First-principles data

With r2SCAN meta-GGA, we obtain for Er3GeN2(10-10) [P63/mmc] a surface energy of 1.25 J/m².
Calculations on Dy3Co3Zn [Cmcm] with r²SCAN+rVV10 yield a density of 9.38 g/cm³, an energy above competing phases of 25 meV/atom and a states at Fermi level of 0.53 per eV per atom.
Calculations on a neutral Cu vacancy defect (VCu) in CuBeGaSe3 [Cm] with r2SCAN meta-GGA yield a change of the net moment by a vacancy of 0.00 μB.
With HSE06+D3, we obtain for ZrSnTe4 [Cmc21] a volume of 29.1 Å³ per atom.
With r²SCAN+rVV10, we obtain for a neutral Se vacancy defect (VSe) in PdRh2Se4 [C2/m] a change of the net moment by a vacancy of 0.00 μB.
With r2SCAN meta-GGA, we obtain for Ta6S(001) [C2/c] a work function of 4.08 eV.
With G0W0@r²SCAN (with r²SCAN's spin-orbit coupling added), we obtain for KMgAs [P4/nmm] a calculated least direct gap by G0W0 with spin-orbit coupling of 2.38 eV and a calculated excess of the least direct gap over the band gap by G0W0 with spin-orbit coupling of 0.04 eV.
With QSGW, we obtain for Cs2ZnSnTe4 [I-42m] a least direct gap by QSGW of 2.99 eV.
Calculations on silver metasilicate [P212121] with a fit to the RPA's screening (on r²SCAN's bands) yield an inverse range of the screening of 1.40 Å⁻¹.
Calculations on Cd3IrO6 [R-3] with r2SCAN meta-GGA yield a shear modulus of 36 GPa and a Young's modulus of 99 GPa.
Calculations on M-dysprosium orthotantalate with r2SCAN meta-GGA yield a volume of 12.2 Å³ per atom. Experiment gives DyTaO4 (P2/c) a volume of 12.36 Å³/atom (diffraction).
Calculations on WIr2Zn [Pmm2] with r2SCAN meta-GGA yield a bulk modulus of 286 GPa.
With r2SCAN meta-GGA, we obtain for CaThMn4Ge4(100) [Cmmm] a work function of 2.88 eV.
With r2SCAN meta-GGA, we obtain for Li2BaTe2 [Pnma] a volume of 29.4 Å³ per atom.
Calculations on Sc3Fe2Si3 [Cmcm] with r2SCAN meta-GGA yield a largest atomic moment of 1.81 μB, a magnetisation of 0.00 T, a size of the spin polarisation at Fermi level of 0.00 % and a lead of parallel spins over the best other order of -85 meV per magnetic atom.
With HSE06 hybrid DFT, we obtain for KSbP2Se6 [P21] a calculated band gap of 2.58 eV.